DFT results

## SnHgS2 in R3m
PBEsol results
hole mass (harmonic mean over directions): 0.678 m_e
shear modulus (Hill average): 13.48 GPa
Young's modulus (Hill average): 36.58 GPa
Poisson's ratio (Hill average): 0.357
longitudinal speed of sound in a polycrystal: 3.115 km/s

## BSi₂P in I-42d, no. 122
HSE06 results
theoretical band gap: 0.9 eV

## C₂BiO₃ in C2/m, no. 12, -2.4% biaxial (100) strain at constant perpendicular cell length
evGW@r2SCAN results
theoretical band gap: 4.4 eV

## Pt₂PdAu₃ in P-3m1, no. 164
PET-OMAD-S (machine-learned potential) results
volume: 16 Å³/atom

## WPt₂Cu in P4/mmm, no. 123
r²SCAN results
volume: 14 Å³/atom

## cubic Na3Sb in Fm-3m, -1% uniaxial strain along [001]
MACE-MPA-0 (machine-learned potential) results
volume: 26 Å³/atom
expt.: unstrained Na3Sb (P63/mmc): volume 29.48 Å³/atom (diffraction)

## sodium hydrosulfide in P2₁/m, no. 11
r²SCAN results
remark: without LO-TO splitting
highest zone-center phonon: 2636 cm-1

## ordered BaSb₁.₅As₀.₅Bi in P1, no. 1
PET-OMat-S (machine-learned potential) results
bulk modulus: 25 GPa

## ordered ZnS₀.₅Se₀.₂₅Te₀.₂₅ in R3m, no. 160
PBEsol results
bulk modulus: 65 GPa

## InGa₂BAs₄ in R3m, no. 160, -2.4% biaxial (0001) strain at constant perpendicular cell length
PBEsol results
remark: without LO-TO splitting
highest zone-center phonon: 629 cm-1

## IrRu in Pmmn
r²SCAN results
remark: doubtful
mean Fermi velocity: 6.057 10⁵ m/s

## MgV2O6 in C2/m, -0.8% biaxial strain in the (001) plane
r²SCAN results
remark: doubtful: this method may have relaxed the cell to another structure than the given one
static dielectric constant: 11